Calculated properties

1. Zn2CdMgS4 (P3m1, trigonal): PBE+D3(BJ)+U conduction-band effective mass 0.20 mₑ
2. defect chalcopyrite cadmium gallium selenide, +1.5% biaxial strain in the (110) plane, other dimensions held: PBE+D3 conduction-band effective mass 0.14 mₑ [measured: unstrained CdGa2Se4 (I-4): electron mass = 0.14 m_e (single crystal, 13 K, analysis of measured exciton spectra)]
3. V4SrCs2O12 (P4/mmm, tetragonal), -1.5% uniaxial strain along [001]: DFT (PBEsol) conduction-band effective mass 2.18 mₑ
4. Zn2BeMgS4 (R3m, rhombohedral): DFT (PBEsol) conduction-band effective mass 0.22 mₑ
5. tetragonal PbTiO3 (P4mm), -1.2% biaxial strain in the (110) plane: vdW-DF-cx (remark: doubtful) conduction-band effective mass 0.97 mₑ
6. Pb3ZrTi2O9 (Cmmm), at 6 GPa: DFT (r2SCAN) conduction-band effective mass 0.73 mₑ
7. ScHO2 (Cmc21, orthorhombic), at 4 GPa: DFT-LDA (remark: doubtful) conduction-band effective mass 1.51 mₑ
8. Pb4SSe2Te (R3m), +1% biaxial strain in the (0001) plane: DFT-LDA conduction-band effective mass 0.12 mₑ